Calculated properties

PET-OMAD-S (machine-learned potential) predicts that KRb2Cu3P2 (space group R-3m) has a shear modulus (VRH average) of 7.36 GPa, a Hill-averaged Young's modulus of 20.10 GPa, a C11 of 37.21 GPa, a C12 of 11.96 GPa, a C13 of 20.73 GPa and a C33 of 50.69 GPa.
PBEsol predicts that ZrSnS4 (space group I-4) has a shear modulus (VRH average) of 5.67 GPa, a Hill-averaged Young's modulus of 14.37 GPa, a C11 of 15.28 GPa, a C12 of 3.17 GPa and a C13 of 13.20 GPa.
SevenNet-0 (machine-learned potential) predicts that LaYCu2O4 (space group P-3m1) has a shear modulus (VRH average) of 25.07 GPa, a Hill-averaged Young's modulus of 69.74 GPa, a C11 of 146.7 GPa, a C12 of 69.96 GPa, a C13 of 81.55 GPa and a C33 of 220.8 GPa.
r2SCAN gives zinc-blende GaAs a shear modulus (VRH average) of 47.65 GPa, a Hill-averaged Young's modulus of 117.3 GPa, a C11 of 118.0 GPa, a C12 of 49.85 GPa and a C44 of 59.68 GPa. In the lab, it shows a shear modulus of 46.6 GPa, a Young's modulus of 117 GPa, a C11 of 118.8 GPa (single crystal, 298 K, adiabatic), a C12 of 53.84 GPa (single crystal, 298 K) and a C44 of 59.5 GPa (298 K).
PET-OMAD-S (machine-learned potential) predicts that orthorhombic Y2SSe2 (space group Immm) has a shear modulus (VRH average) of 28.84 GPa, a Hill-averaged Young's modulus of 72.90 GPa, a Poisson's ratio (Hill) of 0.264, a polycrystalline longitudinal sound velocity of 4.434 km/s, a polycrystalline transverse sound velocity of 2.512 km/s and a Debye temperature from elastic constants of 278.2 K.
PBEsol predicts that rhombohedral SnIn2CdO6 (space group R-3) has a shear modulus (VRH average) of 55.75 GPa, a Hill-averaged Young's modulus of 146.8 GPa, a C11 of 245.2 GPa, a C12 of 122.2 GPa and a C13 of 75.22 GPa.
PBEsol predicts that rhombohedral SnCdPb2S4 (space group R3m) has a shear modulus (VRH average) of 26.25 GPa, a Hill-averaged Young's modulus of 69.48 GPa, a C11 of 97.92 GPa, a C12 of 49.64 GPa and a C13 of 51.02 GPa.
PET-MAD-S 1.6 (machine-learned potential) predicts that trigonal In3Ga3As4Bi2 (space group P3m1) has a shear modulus (VRH average) of 24.90 GPa, a Hill-averaged Young's modulus of 64.10 GPa, a C11 of 84.62 GPa, a C12 of 33.13 GPa, a C13 of 29.41 GPa and a C33 of 99.08 GPa.
SevenNet-l3i5 (machine-learned potential) gives tetragonal Pd2LaGeSi (space group I4mm) a shear modulus (VRH average) of 30.95 GPa, a Hill-averaged Young's modulus of 85.07 GPa, a C11 of 159.8 GPa, a C12 of 73.78 GPa, a C13 of 100.9 GPa and a C33 of 145.0 GPa.
PET-OMAD-S (machine-learned potential) predicts that tetragonal Ru4La4SiGe3 (space group I4mm) has a shear modulus (VRH average) of 30.42 GPa, a Hill-averaged Young's modulus of 81.04 GPa, a highest Γ-point phonon frequency of the simulation cell of 333.0 cm^-1, an energy relative to the composition-weighted average of LaRuGe and LaRuSi in their P4/nmm forms of -0.715 meV atom⁻¹, a Poisson's ratio (Hill) of 0.332 and a polycrystalline longitudinal sound velocity of 3.935 km/s.
PET-OMAD-S (machine-learned potential) predicts that hexagonal Mo2BP (space group P63/mmc) has a shear modulus (VRH average) of 91.40 GPa, a Hill-averaged Young's modulus of 241.6 GPa, a C11 of 292.7 GPa, a C12 of 149.7 GPa, a C13 of 214.9 GPa and a C33 of 329.9 GPa.
PET-MAD-S 1.6 (machine-learned potential) predicts that monoclinic InPd2F8 (space group C2/m) has a shear modulus (VRH average) of 17.98 GPa, a Hill-averaged Young's modulus of 48.20 GPa, a Poisson's ratio (Hill) of 0.340, a polycrystalline longitudinal sound velocity of 3.738 km/s, a polycrystalline transverse sound velocity of 1.840 km/s and a Debye temperature from elastic constants of 257.5 K.
PET-OMAD-S (machine-learned potential) gives cubic Pt3NiTi4Ge4 (space group P-43m) a shear modulus (VRH average) of 67.35 GPa, a Hill-averaged Young's modulus of 176.6 GPa, a highest Γ-point phonon frequency of the simulation cell of 299.8 cm^-1, an energy relative to the composition-weighted average of TiPtGe and TiNiGe in their F-43m forms of 11.89 meV atom⁻¹, a Poisson's ratio (Hill) of 0.311 and a polycrystalline longitudinal sound velocity of 5.122 km/s.
PET-MAD-S 1.6 (machine-learned potential) predicts that tetragonal AuZr2Mg (space group P4mm) has a shear modulus (VRH average) of 30.27 GPa, a Hill-averaged Young's modulus of 80.18 GPa, a C11 of 110.5 GPa, a C12 of 42.02 GPa, a C13 of 71.05 GPa and a C33 of 101.4 GPa.
PET-OMAD-S (machine-learned potential) gives trigonal Zn2AgY3 (space group P-3m1) a shear modulus (VRH average) of 27.57 GPa, a Hill-averaged Young's modulus of 72.24 GPa, a C11 of 107.0 GPa, a C12 of 45.35 GPa, a C13 of 37.97 GPa and a C33 of 113.9 GPa.
PBE0 gives monoclinic Ca4SrBaP4 (space group C2/m) a shear modulus (VRH average) of 24.76 GPa, a Hill-averaged Young's modulus of 62.30 GPa, a highest Γ-point phonon frequency of the simulation cell of 271.1 cm^-1, an energy relative to the composition-weighted average of BaCa2P2 and SrCa2P2 in their P-3m1 forms of 5.626 meV atom⁻¹, a Poisson's ratio (Hill) of 0.258 and a polycrystalline longitudinal sound velocity of 5.169 km/s.
PET-OMat-S+D3(BJ) (machine-learned potential) gives monoclinic Al2SeS (space group P2/m) a shear modulus (VRH average) of 17.10 GPa, a Hill-averaged Young's modulus of 43.42 GPa, a highest Γ-point phonon frequency of the simulation cell of 474.1 cm^-1 and a Poisson's ratio (Hill) of 0.269.
MACE-MPA-0 (machine-learned potential) gives orthorhombic Ag3Pt3Mo2 (space group Amm2) a shear modulus (VRH average) of 46.54 GPa, a Hill-averaged Young's modulus of 125.3 GPa, a Poisson's ratio (Hill) of 0.347, a polycrystalline longitudinal sound velocity of 3.767 km/s, a polycrystalline transverse sound velocity of 1.825 km/s and a Debye temperature from elastic constants of 240.6 K.
PET-OMAD-S (machine-learned potential) gives rhombohedral CuBa2O2F (space group R-3m) a shear modulus (VRH average) of 14.91 GPa, a Hill-averaged Young's modulus of 40.82 GPa, a C11 of 83.85 GPa, a C12 of 52.94 GPa, a C13 of 35.41 GPa and a C33 of 62.81 GPa.
PBEsol predicts that tetragonal CuLi3Cl4 (space group I-42m) has a shear modulus (VRH average) of 8.75 GPa, a Hill-averaged Young's modulus of 23.98 GPa, a C11 of 37.19 GPa, a C12 of 27.37 GPa and a C13 of 27.58 GPa.
PET-OMAD-S (machine-learned potential) predicts that NbV2Zn3 (space group C2/m) has a shear modulus (VRH average) of 48.56 GPa, a Hill-averaged Young's modulus of 131.7 GPa, a Poisson's ratio (Hill) of 0.356, a polycrystalline longitudinal sound velocity of 5.279 km/s, a polycrystalline transverse sound velocity of 2.495 km/s and a Debye temperature from elastic constants of 347.9 K.
rVV10 predicts that monoclinic CaClI (space group C2/m) has a shear modulus (VRH average) of 6.25 GPa, a Hill-averaged Young's modulus of 16.74 GPa and a Poisson's ratio (Hill) of 0.340.
PET-OMAD-S (machine-learned potential) predicts that TaNbAs2P2 (space group Cm) has a shear modulus (VRH average) of 86.91 GPa, a Hill-averaged Young's modulus of 216.3 GPa, a Poisson's ratio (Hill) of 0.244, a polycrystalline longitudinal sound velocity of 5.644 km/s, a polycrystalline transverse sound velocity of 3.282 km/s and a Debye temperature from elastic constants of 424.5 K.
SevenNet-l3i5 (machine-learned potential) gives TiNi2Cu (space group I-4m2) a shear modulus (VRH average) of 55.51 GPa, a Hill-averaged Young's modulus of 150.4 GPa, a C11 of 209.8 GPa, a C12 of 149.5 GPa, a C13 of 150.7 GPa and a C33 of 240.7 GPa.
PET-OMAD-S+D3(BJ) (machine-learned potential) predicts that HfSe2BrCl (space group P1) has a shear modulus (VRH average) of 18.69 GPa, a Hill-averaged Young's modulus of 46.65 GPa, a highest Γ-point phonon frequency of the simulation cell of 311.1 cm^-1, an energy relative to the composition-weighted average of HfSe2Cl2 and HfSe2Br2 in their P-1 forms of 4.645 meV atom⁻¹ and a Poisson's ratio (Hill) of 0.248.
SevenNet-0 (machine-learned potential) gives rhombohedral AlGa5P2As4 (space group R3) a shear modulus (VRH average) of 30.30 GPa, a Hill-averaged Young's modulus of 78.96 GPa, a C11 of 107.7 GPa, a C12 of 48.51 GPa, a C13 of 41.86 GPa and a C33 of 121.8 GPa.
SevenNet-l3i5 (machine-learned potential) gives tetragonal ZnYSi (space group I41md) a shear modulus (VRH average) of 39.09 GPa, a Hill-averaged Young's modulus of 101.7 GPa, a C11 of 127.2 GPa, a C12 of 56.53 GPa, a C13 of 61.55 GPa and a C33 of 154.9 GPa.
PET-OMAD-S+D3(BJ) (machine-learned potential) predicts that monoclinic Al2Sc2YN5 (space group Cm) has a shear modulus (VRH average) of 140.8 GPa, a Hill-averaged Young's modulus of 343.2 GPa, a highest Γ-point phonon frequency of the simulation cell of 737.1 cm^-1, a Poisson's ratio (Hill) of 0.219, a polycrystalline longitudinal sound velocity of 9.036 km/s and a polycrystalline transverse sound velocity of 5.422 km/s.
MACE-MPA-0 (machine-learned potential) gives tetragonal Pd4Cr (space group I4/m) (remark: not the ground state) a shear modulus (VRH average) of 56.02 GPa, a Hill-averaged Young's modulus of 149.5 GPa, a C11 of 213.7 GPa, a C12 of 110.7 GPa, a C13 of 130.9 GPa and a C33 of 182.7 GPa.
PET-OMat-S (machine-learned potential) predicts that tetragonal AlInBeSe4 (space group I-4) has a shear modulus (VRH average) of 23.88 GPa, a Hill-averaged Young's modulus of 59.46 GPa, a C11 of 60.07 GPa, a C12 of 27.19 GPa, a C13 of 29.40 GPa and a C33 of 57.21 GPa.
PBEsol gives rhombohedral ScInO3 (space group R3c) a shear modulus (VRH average) of 70.41 GPa, a Hill-averaged Young's modulus of 186.3 GPa, a C11 of 294.0 GPa, a C12 of 153.8 GPa and a C13 of 119.0 GPa.
MACE-MPA-0 (machine-learned potential) gives hexagonal PbMn3 (space group P63/mmc) a shear modulus (VRH average) of 42.57 GPa, a Hill-averaged Young's modulus of 63.74 GPa, a C11 of 74.99 GPa, a C12 of -2.92 GPa, a C13 of -23.24 GPa and a C33 of 77.12 GPa.